HSEsol gives CsScSnS4 in P-1 a cell volume per atom of 28 Å3/atom.

DFT-r2SCAN gives PmMgIr in P2_1/m a ρ(300 K) of 36 μΩ-cm.

DFT-HSE06 predicts that TiAuAl in F-43m has a calculated bandgap energy of 1.1 eV.

DFT-r2SCAN predicts that a (10-17)-oriented HfTi2Nb4 surface in R-3m has a workfunction of 4.4 eV.

r2SCAN, from the optical spectrum predicts that LaSnF in P4/nmm has a conduction-electron plasma energy of 4.12 eV.

DFT-r2SCAN predicts that 4H-GaN in P63mc has a BTE-calculated LTC along the a axis at room temperature using r2SCAN of 183.52 W m-1 K-1, a κ_lat,b (300 K, BTE, r2SCAN) of 183.52 W m-1 K-1, a r2SCAN BTE lattice thermal conductivity along c at room temperature of 158.23 W m-1 K-1, a Λ50 at room temperature (phonon BTE, r2SCAN) of 287.8 nm, a κL (avg., isotopically pure, 300 K, r2SCAN-BTE) of 241.78 W m-1 K-1 and a four-phonon scattering fraction for heat-carrying modes at room temperature from the Boltzmann transport equation with r2SCAN of 5.5 %. In experiments on GaN (wurtzite, P63mc), the thermal conductivity is 215 W/(m K) (in the basal plane, low defect density, natural isotopes) and the thermal conductivity is 225 W/(m K) (along c, low defect density, natural isotopes).

r2SCAN+rVV10 predicts that a (102)-oriented CsKAl2O4 surface in Pbca has a VBM depth below vacuum of 3.2 eV.

Boltzmann equation in PET-MAD, on a structure that the potential relaxed and DFT didn't gives CsRbWO2F4 in Ama2 (temperature: 300) a phonon ⟨Γ/ω⟩ at room temperature (MLIP, BTE) of 8.00 %.

r2SCAN+U predicts that CaMoO3 in Pnma has a cell volume per atom of 12 Å3/atom. Measurements on it find a volume of 11.84 Å³/atom (diffraction).

DFT-r2SCAN predicts that calcite-type ScBO3 has a calculated bandgap energy of 4.8 eV.

r2SCAN+rVV10 predicts that a (331)-oriented half-Heusler LiMgSb surface has a surface energy of 0.7 J/m2.

DFT-HSE06 predicts that olivine Fe2GeS4 has a calculated minimum vertical gap between the valence and conduction bands of 2.09 eV. As measured, it has a band gap of 1.36 eV (direct).